DFT results

CsS$_2$Ti (No. 160) was studied in RPA@PBEsol (remark: doubtful: it includes the strain energy of another functional's geometry), where its ΔH$_f$ equals -1.5 eV/atom.
Within mBEEF, Ir$_5$Sn$_2$ (No. 123) is found to have a ΔH$_f$ of 0.2 eV/atom.
Within RPA@PBEsol, VPt3 (Pm-3m) (remark: doubtful: it includes the strain energy of another functional's geometry) is found to have a ΔH$_f$ of -0.5 eV/atom. When VPt3 (I4/mmm) is measured, the formation enthalpy is -110 kJ/mol, or -0.284 eV/atom (direct synthesis calorimetry at 1473 K).
C$_3$Hf$_2$W$_2$ (No. 12) was studied in vdW-DF3-opt1 (remark: doubtful: it includes the strain energy of another functional's geometry), where its ΔH$_f$ equals -0.6 eV/atom.
Within r²SCAN, BiSc3O6 (R-3) is found to have a ΔH$_f$ of -3.1 eV/atom.
Within SevenNet-0+D3(BJ) (machine-learned potential), BiNbO$_4$ (No. 15) is found to have a ΔH$_f$ of -2.1 eV/atom.
AsIn$_6$Sb$_5$ (No. 47) was studied in PET-OMat-S (machine-learned potential), where its ΔH$_f$ equals 0.1 eV/atom.
CHfInNb (No. 164) was studied in GGA-PBEsol, where its ΔH$_f$ equals -0.6 eV/atom.
Within MS-PBEl, Ba$_2$Mo$_2$NO$_5$ (No. 123) is found to have a ΔH$_f$ of -2.1 eV/atom.
ordered Al$_{0.6}$Ga$_{0.4}$P$_{0.4}$As$_{0.6}$ (No. 8) was studied in r²SCAN, where its ΔH$_f$ equals -0.6 eV/atom.
Within HSE, MoO$_{12}$Sc$_6$ (No. 148) is found to have a ΔH$_f$ of -3.4 eV/atom.
AuGeInSe$_4$ (No. 82) was studied in HSE, where its ΔH$_f$ equals -0.4 eV/atom.
Within RPA@r2SCAN, C$_4$TiV$_5$ (No. 83) is found to have a ΔH$_f$ of -0.4 eV/atom.
Within HSE, Cd3Pb3Se2Te4 (Cm) is found to have a ΔH$_f$ of -0.5 eV/atom.
CdPbS$_4$Sn$_2$ (No. 139) was studied in SCAN (remark: doubtful: it includes the strain energy of another functional's geometry), where its ΔH$_f$ equals -0.5 eV/atom.
BrInTe (No. 12) was studied in rev-vdW-DF2, where its ΔH$_f$ equals -0.6 eV/atom.
Within rSCAN, Ni7Ge2Si2 (P3m1) (remark: doubtful: it includes the strain energy of another functional's geometry) is found to have a ΔH$_f$ of -0.3 eV/atom.
Within r²SCAN, HfTiC (R3m) is found to have a ΔH$_f$ of -0.8 eV/atom.
GeSi$_{11}$ (No. 157) was studied in HSE (remark: doubtful: it includes the strain energy of another functional's geometry), where its ΔH$_f$ equals 0.0 eV/atom.
MgPb$_3$Se$_4$ (No. 215) was studied in LDA, where its ΔH$_f$ equals -0.5 eV/atom.
Within GGA-PBEsol, ordered AlAs$_{0.375}$Sb$_{0.625}$ (No. 160) (ordered R3m structure with 12% unlike-atom pairs) is found to have a ΔH$_f$ of -0.2 eV/atom.
Within MACE-MPA-0 (machine-learned potential), Ca$_2$PtSn (No. 36) is found to have a ΔH$_f$ of -0.8 eV/atom.
Within SCAN, SnPtTe4 (Imma) is found to have a ΔH$_f$ of -0.3 eV/atom.
Within HSE, ordered Cd$_{0.4}$Zn$_{0.6}$S$_{0.6}$Se$_{0.4}$ (No. 166) (remark: doubtful: it includes the strain energy of another functional's geometry) is found to have a ΔH$_f$ of -0.6 eV/atom.
Within GGA-PBEsol, AuCo$_3$Sn$_2$ (No. 164) (magnetic ordering: ferromagnetic) (remark: doubtful) is found to have a ΔH$_f$ of 0.0 eV/atom.
Within PBEsol+D3, Sr4Bi2O (I4mm) (remark: doubtful: it includes the strain energy of another functional's geometry) is found to have a ΔH$_f$ of -1.7 eV/atom.
Within optB86b-vdW, SnIrSSe3 (Pm) is found to have a ΔH$_f$ of -0.4 eV/atom.
Ag$_3$Mg$_4$ (No. 139) was studied in PET-OMAD-S (machine-learned potential), where its ΔH$_f$ equals -0.2 eV/atom.
Within HSE06+D3(BJ), CdI2-type S$_2$Si (No. 164) (remark: doubtful: it includes the strain energy of another functional's geometry) is found to have a ΔH$_f$ of -0.8 eV/atom. Measurements on S2Si (Ibam) find a formation enthalpy of -250.6 kJ/mol (298 K).
As$_2$Ga$_6$N$_3$Sb (No. 8) was studied in PET-MAD-S 1.6 (machine-learned potential), where its ΔH$_f$ equals -0.2 eV/atom.
DyFe3Al2 (P6/mmm) was studied in GGA-PBE, where its ΔH$_f$ equals -0.3 eV/atom.
Ir$_4$Nb$_3$Ru$_5$ (No. 47) was studied in optB86b-vdW, where its ΔH$_f$ equals -0.4 eV/atom.